Calculated properties

## zinc-blende InSb (F-43m), uniaxial strain ε = -0.5% along [111]
r²SCAN results
remark: without LO-TO splitting
maximum zone-center phonon frequency (no LO-TO splitting): 175 cm-1
measured: unstrained InSb (zincblende, F-43m): highest zone-centre phonon = 179.6 cm⁻¹ (300 K, polarized micro-Raman)

## GeSiO4 (P-421m)
rigid-ion Morse (force field) results
mean atomic volume: 8.9 Å³/atom

## beta-Co, FM spin arrangement
WC results
magnetization M: 1.61 μB per atom
measured: Co (Fm-3m): net moment = 1.75 μB/atom (extrapolated to 0 K, by extrapolation from cubic alloys)

## AuCu2AsSe3S (Cm)
GGA-PBE results
mean atomic volume: 22.7 Å³/atom